Compound	Space group	Method	Volume per atom [A^3/atom]	observed
Sn$_2$LaTaO$_6$	C2/m	PBEsol	15.3	-
CuCl$_2$ (copper(II) chloride)	Fm-3m	PBE+D3(BJ)	18.8	CuCl2 (C2/m): volume = 21.92 Å³/atom (diffraction)